hexagonal-diamond germanium by GFN1-xTB (tight binding) => volume per atom 24.4 Å^3/atom; vs observed: Ge (Fd-3m): volume = 22.64 Å³/atom (298 K, diffraction)
Ag1 Se1 (F$\bar{4}$3m) by DFT-PBE => volume per atom 26.5 Å^3/atom
Hg6 Mo1 (Fm$\bar{3}$m) by PET-OMat-S (machine-learned potential) => volume per atom 23.0 Å^3/atom
rutile-type silica by revTPSS => volume per atom 7.9 Å^3/atom; vs observed: volume = 7.77 Å³/atom (300 K, diffraction)
Al1 In1 N2 (P$\bar{6}$m2) by DFT (LDA) => volume per atom 17.0 Å^3/atom
Co1 Ni3 Si4 (R3) by DFT-PBEsol => volume per atom 10.9 Å^3/atom
Ba2 O6 Sn1 Ti1 (Fm$\bar{3}$m), +2% [001] uniaxial strain by MACE-MPA-0 (machine-learned potential) => volume per atom 13.9 Å^3/atom
C1 Cu1 Si1 (F$\bar{4}$3m) by DFT-PBEsol => volume per atom 11.7 Å^3/atom
YScO$_{3}$ (yttrium scandate) (P6$_{3}$/mmc), -1.2% (10$\bar{1}$0) biaxial strain by DFT-PBE => volume per atom 13.5 Å^3/atom
NbAs (niobium arsenide) (P6$_{3}$/mmc) by DFT-PBEsol => volume per atom 17.1 Å^3/atom; vs observed: NbAs (I41md): volume = 17.39 Å³/atom (diffraction)
Mg1 Se2 Zn1 (P3m1) by DFT-PBE => volume per atom 25.3 Å^3/atom
In1 Li1 Ni1 Zr2 (Cmmm), +0.5% (001) biaxial strain by DFT-PBE => volume per atom 18.6 Å^3/atom
Al1 Ga3 In2 Sb6 (Pmm2) by PET-OMat-S (machine-learned potential) => volume per atom 32.2 Å^3/atom
Hf1 O2 Pb1 S1 (P4/mmm), under 3 GPa pressure by DFT-PBE => volume per atom 17.3 Å^3/atom
Hf1 N2 Nb1 (P$\bar{6}$m2), under 5 GPa pressure by DFT-PBE => volume per atom 11.0 Å^3/atom
C1 S1 Sc2 (P3m1) by DFT-PBE => volume per atom 20.0 Å^3/atom
InAl2P2As (Imm2) by DFT-PBEsol => volume per atom 22.7 Å^3/atom
As1 Ga1 In1 Sb1 (R3m), +4.5% [0001] uniaxial strain by DFT (LDA) => volume per atom 28.4 Å^3/atom
Al3 Cu2 Ir1 (Fmm2) by DFT-PBEsol => volume per atom 13.8 Å^3/atom
Cs1 F6 Hg1 Mn1 Rb1 (P4/nmm) by PBE+U (remark: doubtful) => volume per atom 18.0 Å^3/atom
Ti3VO8 (P-4m2), -1.5% uniaxial strain along [001] by DFT-PBE => volume per atom 11.4 Å^3/atom
fcc copper by GFN1-xTB (tight binding) => volume per atom 14.0 Å^3/atom; vs observed: volume = 11.60 Å³/atom (diffraction)
Al3 As2 Ga3 N4 (Pmm2), -1% [010] uniaxial strain by DFT-r2SCAN => volume per atom 14.1 Å^3/atom
Al1 As2 Ga2 Sb1 (Cm), +2% (001) biaxial strain by PET-MAD-S 1.6 (machine-learned potential) => volume per atom 25.4 Å^3/atom